DFT results

Within r²SCAN+rVV10, a sheet of As₄S₃Se₃ [Cm] (3L) is found to have a calculated lowest direct band-gap energy E_dir of 0.813 eV.
A sheet of WMoTe₄ [Pmma] (1L nanosheet) was studied in DFT (LDA), where its calculated lowest direct band-gap energy E_dir equals 1.103 eV.
Within hybrid DFT (HSE06), the Rb₂PdC₂ (112̄0) surface [P3̄m1] (10.9 Å thick film) is found to have a calculated lowest direct band-gap energy E_dir of 2.055 eV. Measurements on bulk Rb2PdC2 (P-3m1) find a smallest direct gap of 2.77 eV (powder, diffuse reflectance).
Within HSE06@PBE, the scheelite-type ZrGeO₄ (001) surface (10.7 Å thick film) is found to have a calculated lowest direct band-gap energy E_dir of 5.614 eV.
ε-InSe was studied in hybrid DFT (HSE06), where its calculated lowest direct band-gap energy E_dir equals 1.045 eV. Measurements on InSe (P-6m2) find a band gap of 1.31 eV (4 K, near-band-edge photoluminescence peak).
Within PBE+D3(BJ), a sheet of ScSbSe₂Te [R3m] (1L nanosheet) is found to have a calculated lowest direct band-gap energy E_dir of 1.334 eV.
Within DFT (LDA), hexagonal GeSb2Te4 [R-3m] (remark: doubtful: the gap is so narrow that the bands may be crossed or inverted) is found to have a calculated lowest direct band-gap energy E_dir of 0.051 eV.
the CsNiCl3-type CsCdBr₃ (101̄0) surface (19.8 Å thick film) was studied in DFT-PBE, where its calculated lowest direct band-gap energy E_dir equals 3.029 eV. Experimentally, bulk CsCdBr3 (P63/mmc) has an optical gap of 4.1 eV (experimental value quoted from earlier work).
Ti₂N₂FBr [Pmm2] was studied in DFT-PBEsol, where its calculated lowest direct band-gap energy E_dir equals 0.564 eV.
Within r²SCAN+rVV10, a sheet of GeP [C2/m] (2L) (remark: doubtful: the k-mesh, or the interpolation on it, may be too coarse) is found to have a calculated lowest direct band-gap energy E_dir of 0.947 eV. When bulk GeP (C2/m) is measured, the band gap is 0.9 eV.
BaTa₂O₆ [Pbam] was studied in HSE06@PBE, where its calculated lowest direct band-gap energy E_dir equals 5.310 eV. Experimentally, BaTa2O6 (tetragonal, P4/mbm) has a band gap of 3.8 eV.
A (110) film of ZnSe (~8 Å thick, outermost Se replaced by Te) was studied in RPBE, where its calculated lowest direct band-gap energy E_dir equals 1.942 eV.